Computed values

| Formula | Space group | System | Functional | Remark | Volume [Å³/atom] | observed |
|---|---|---|---|---|---|---|
| Ru2V2CN3 | Cmmm | - | DFT-r2SCAN | - | 9.4 | - |
| C4H6N2Se2Ge | Pmmn | - | rVV10 | doubtful: it relaxed to a cell whose proportions differ from the given one's by over 8% | 13.9 | - |
| C2H10N2O5 | P21212 | +0.8% (100) biaxial strain | SevenNet-0+D3(BJ) (machine-learned potential) | - | 8.2 | unstrained C2H10N2O5 (P21212): volume = 8.12 Å³/atom (diffraction) |
| Nb2Ru7Co | P3m1 | - | PET-OMat-S (machine-learned potential) | - | 14.4 | - |